Computed values

At the Boltzmann equation in r2SCAN+rVV10 level, LiAlTe2 in I-42d shows a wave-like tunneling fraction of the lattice thermal conductivity at 300 K from the Boltzmann transport equation with r2SCAN of 1.52 %, a lattice thermal conductivity anisotropy ratio κ_max/κ_min at 300 K (BTE, r2SCAN) of 1.35, a lowest principal lattice thermal conductivity at 300 K from the phonon Boltzmann equation with r2SCAN force constants of 5.61 W/m-K, a mean fractional phonon linewidth ⟨Γ/ω⟩ at T = 300 K from vdW-corrected r²SCAN of 1.0 % and an average lattice thermal conductivity at 300 K from the Boltzmann transport equation with r2SCAN of 6.26 W/m-K.
According to DD-r2SCANH with spin-orbit coupling, GaPO4 in I-4 has a computed energy gap of 9.6 eV. In the lab, GaPO4 (P3121) shows a band gap of 7.1 eV.
According to Boltzmann equation in r2SCAN+rVV10, In5Sb3SnTe in P1 (remark: without scattering by electrons) has a lattice thermal conductivity anisotropy ratio κ_max/κ_min at 300 K (BTE, r2SCAN) of 1.03, a lowest principal lattice thermal conductivity at 300 K from the phonon Boltzmann equation with r2SCAN force constants of 5.59 W/m-K and a r²SCAN+rVV10 κ_l,avg at T = 300 K of 5.7 W/m-K.
According to phonons at Γ and the response to a field (r2SCAN), GaNO2Zn2 in Cmc21 has a relative permittivity ε_r (static, AMSET input) of 9.8 and an effective polar phonon frequency in energy units of 69 meV.